Task: estimate the PBE result for tetragonal nickel sulphide (P4$_{2}$/m).
Answer: density 5.134 g/cm³, mean distance to the nearest neighbour 2.199 Å, lattice constant a 6.111 Å, lattice constant c 6.288 Å and mean distance from the Ni site to its 4 nearest neighbours 2.219 Å
Experiment gives NiS (phase not stated) a density of 5500 kg/m³.

Q: What does PET-MAD-S 1.6 (machine-learned potential) give for w-boron nitride (P6$_{3}$mc) (+1.5% biaxial strain in the (0001) plane)?
A: The volume is 6 Å³ per atom.
Experiment gives unstrained BN (F-43m) a volume of 5.91 Å³/atom (diffraction).